First-principles data

At the PET-OMat-S (machine-learned potential) level, BaBi2Pb (space group P4/mmm) shows a bulk modulus of 36 GPa. According to HSE, HfTiO₄ (space group #7) (+1.5% [001] uniaxial strain) has a calculated bandgap energy of 4.78 eV. Experimentally, HfTiO4 (orthorhombic, Pbcn) has an optical gap of 3.42 eV (film, annealed, indirect allowed transition, XPS Hf:Ti 0.38:0.62, optical absorption). According to PBE+D3(BJ), NbMoSe₃Te (space group #156) (under biaxial strain of +1.6% in the (0001) plane) has a unit-cell edge length a of 3.447 Å, a unit-cell edge length c of 12.85 Å, a mass per unit volume of 6.948 g/cm3, a nearest-neighbor distance averaged over all atoms of 2.606 Å, a smallest first-neighbour distance of tellurium of 2.784 Å and a longest Te–X distance (X = first-shell neighbor) of 2.784 Å. According to PBE+D3(BJ), monoclinic TaTe₂ (space group #12) (under biaxial strain of +2.4% in the (001) plane) has a unit-cell edge length a of 14.84 Å, a unit-cell edge length b of 3.692 Å, a unit-cell edge length c of 9.226 Å, a mass per unit volume of 9.203 g/cm3, a nearest-neighbor distance averaged over all atoms of 2.749 Å and a smallest first-neighbour distance of tellurium of 2.674 Å. Measurements on TaTe2 (C2/m) find a = 14.76, b = 3.63, c = 9.32 Å (X-ray diffraction at room temperature, on the paper's own axes). Measurements on unstrained TaTe2 (C2/m) find a density of 9.4 g/cm³. At the PBE+D3 level, KNaH₂Te₂ (space group #6) (+1.2% [010] uniaxial strain) shows an effective mass of electrons of 0.31 m_0. At the HSE level, CsRbPb₂I₆ (space group #123) (at 6 GPa) shows a calculated bandgap energy of 1.08 eV. At the PET-OMat-S (machine-learned potential) level, Ge₃Si₃N₈ (space group #174) (under biaxial strain of -1.6% in the (0001) plane) shows a volume per atom of 11.3 Å^3/atom. At the GGA-PBEsol level, MgCdAl4O8 (space group F-43m) shows a modulus of rigidity (Hill average) of 81.07 GPa, a Young's modulus (Voigt–Reuss–Hill average) of 212.9 GPa, an elastic modulus C11 of 253.7 GPa, an elastic modulus C12 of 157.9 GPa and an elastic modulus C44 of 115.3 GPa. At the PBE+D3(BJ) level, cubic Ag₂O (under biaxial strain of -1% in the (001) plane) (remark: doubtful: so small a gap may close between the k-points) shows a calculated bandgap energy of 0.03 eV. Experiment gives unstrained Ag2O (Pn-3m) a band gap of 1.2 eV. According to HSE, In5GaN5Sb (space group P3m1) has a calculated bandgap energy of 0.00 eV. At the GGA-PBEsol level, Hf₂ZrCN (space group #160) (under biaxial strain of -1% in the (0001) plane) shows a volume per atom of 14.2 Å^3/atom. At the GGA-PBEsol level, HfSiC2 (space group P63mc) shows a calculated bandgap energy of 0.99 eV. At the Tersoff (force field) level, wurtzite GaN (under biaxial strain of +0.75% in the (0001) plane) (remark: without LO-TO splitting) shows a highest Γ-point phonon frequency of 779 1/cm. When unstrained GaN (P63mc) is measured, the highest zone-centre phonon is 692 cm⁻¹ (300 K, inelastic x-ray scattering). According to LDA, GaBNP (space group #187) (under biaxial strain of -1% in the (0001) plane) has a volume per atom of 14.9 Å^3/atom. According to rigid-ion Morse (force field), ScAlO₃ (space group #12) has a lowest Γ-point phonon frequency excluding acoustic modes (imaginary reported as negative) of 118.3 1/cm. According to GGA-PBEsol, HfNbTi₂Si₄ (space group #47) has an average DOS within approximately ±0.2 eV of the Fermi level of 0.552 states/eV per atom. According to PET-OMat-S (machine-learned potential), RhCuAl₂ (space group #225) has an E_form of -0.62 eV/atom. According to PET-OMat-S (machine-learned potential), gamma-CuI (space group F-43m) has a volume per atom of 27.8 Å^3/atom. In the lab, it shows a volume of 27.74 Å³/atom (diffraction). At the HSE06@PBE level, K2PtH4 (space group I4/mmm) (-1.6% uniaxial strain along [100]) shows a calculated bandgap energy of 3.81 eV. According to GGA-PBEsol, HfZrO₄ (space group #123) has a mass per unit volume of 8.638 g/cm3, a nearest-neighbor distance averaged over all atoms of 2.180 Å, a unit-cell edge length a of 3.566 Å, a unit-cell edge length c of 5.044 Å and an average nearest-neighbor distance at the 8-coordinate Zr site of 2.190 Å. At the GGA-PBEsol level, CdGeN₂ (space group #156) (under biaxial strain of +1% in the (10-10) plane) shows a volume per atom of 13.6 Å^3/atom. At the SCAN level, NiAs-type ScTe (under biaxial strain of +1% in the (0001) plane) (remark: doubtful) shows a mean Fermi speed of 3.819 10⁵ m/s. At the r²SCAN level, Au₂AgInSn₄ (space group #31) (at 0.5 GPa) shows an average DOS within approximately ±0.4 eV of the Fermi level of 0.405 states/eV per atom. At the GGA-PBEsol level, SnWO₅ (space group #107) shows a volume per atom of 18.7 Å^3/atom.